Computed values

Formula	Symmetry	Functional	Remark	Result	experiment
hexagonal MnAs	-	r2SCAN+D4	-	lattice constant a 3.731 angstrom; c-axis length 5.673 angstrom	a = 3.72, c = 5.7 Å (NiAs type)
orthorhombic GeS	-	BLYP	it relaxed far from the starting structure	lattice constant a 22.177 angstrom; unit-cell parameter b 3.679 angstrom; c-axis length 5.001 angstrom	a = 10.494, b = 3.642, c = 4.305 Å (orthorhombic layered, single crystal, 300 K, single-crystal XRD, on the paper's own axes)
AlB2-type LuB2	P6/mmm, No. 191	r2SCAN+rVV10	-	lattice constant a 3.224 angstrom; c-axis length 3.680 angstrom	a = 3.244, c = 3.706 Å (diffraction)
Mg4Nb2O9	P-3c1	HSEsol	-	lattice constant a 5.121 angstrom; c-axis length 13.884 angstrom	a = 5.171 Å (Nb2Mn4O9 type)
C15 LuIr2	-	r2SCAN+D4	-	lattice constant a 7.444 angstrom	a = 7.46 Å (diffraction)
orthorhombic Ca2Ge	-	revTPSS	-	lattice constant a 7.603 angstrom; unit-cell parameter b 4.838 angstrom; c-axis length 9.015 angstrom	a = 7.734, b = 4.834, c = 9.069 Å (diffraction, on the paper's own axes)
CsGeB3O7	Pna21	optB88-vdW	-	lattice constant a 9.588 angstrom; unit-cell parameter b 9.728 angstrom; c-axis length 7.042 angstrom	a = 9.542, b = 9.823, c = 7.009 Å (293 K, diffraction, on the paper's own axes)
orthorhombic Re2O7 (rhenium oxide)	P212121, No. 19	r2SCANh	-	lattice constant a 5.464 angstrom; unit-cell parameter b 12.574 angstrom; c-axis length 15.379 angstrom	a = 5.448, b = 12.508, c = 15.196 Å (diffraction, on the paper's own axes)
monoclinic Pb2Nb2O3(SeO3)4	C2/c, No. 15	DFT (r2SCAN)	-	lattice constant a 26.686 angstrom; unit-cell parameter b 7.062 angstrom; c-axis length 7.706 angstrom; β 94.37 °	-
inverse spinel NiFe2O4	Imma, No. 74	optB88-vdW	-	lattice constant a 5.868 angstrom; unit-cell parameter b 5.913 angstrom; c-axis length 8.266 angstrom	-
C16 CuAl2	-	PBE0	-	lattice constant a 6.083 angstrom; c-axis length 4.763 angstrom	a = 6.066, c = 4.874 Å (θ (tetragonal))
orthorhombic perovskite NdScO3	-	revPBE	-	lattice constant a 5.866 angstrom; unit-cell parameter b 8.144 angstrom; c-axis length 5.638 angstrom	a = 5.776, b = 8.003, c = 5.576 Å (orthorhombic perovskite, Pnma setting, powder X-ray diffraction, on the paper's own axes)